First-principles data

## orthorhombic lanthanum indate
PET-OMAD-S (machine-learned potential) results
volume per atom: 14 Å^3/atom
lab value: volume 13.97 Å³/atom (295 K, diffraction)

## CdCu$_2$GeS$_2$Te$_2$ [Ama2], (100) biaxial strain, ε = +1.6%
MACE-MPA-0 (machine-learned potential) results
volume per atom: 25 Å^3/atom

## CoRh [P$\bar{3}$m1]
r2SCAN meta-GGA results
volume per atom: 13 Å^3/atom

## Hf4MoWPb2 [P4/mmm], +2% biaxial strain in the (100) plane
r2SCAN meta-GGA results
volume per atom: 21 Å^3/atom